According to HSE06@PBE, a substitutional Zr impurity at the Sn site (ZrSn) (next to 5 S and 1 Se) in a sheet of ordered SnS1.5Se0.5 (1/12 substitution) has a theoretical widest gap near the Fermi level of 1.502 eV and a theoretical gap between filled and empty levels of 1.502 eV.

At the GGA-PBE level, tetragonal RbNaHI [P4mm, no. 99] shows a theoretical widest gap near the Fermi level of 3.299 eV and a theoretical gap between filled and empty levels of 3.299 eV.

According to HSE06, a neutral Cd vacancy defect (VCd) (next to 4 S) in trigonal ordered CdS0.5Se0.5 [P3m1, no. 156] (32-atom supercell) (remark: doubtful: the moment doesn't fit the electron count, so bands are partly filled on this k-mesh) has a theoretical widest gap near the Fermi level of 1.593 eV, a theoretical gap between filled and empty levels of 0.000 eV, a net spin moment of the cell of 1.011 μB and a largest spin moment on one atom of 0.232 μB.

At the PBE0@PBE level, a neutral S vacancy (next to 3 W) in WMoS4 [P-6m2] (24-atom cell) shows a theoretical widest gap near the Fermi level of 1.537 eV and a theoretical gap between filled and empty levels of 1.537 eV. In the lab, undoped WMoS4 (alloy, P63/mmc) shows a band gap of 1.4 eV (photoluminescence at ambient conditions).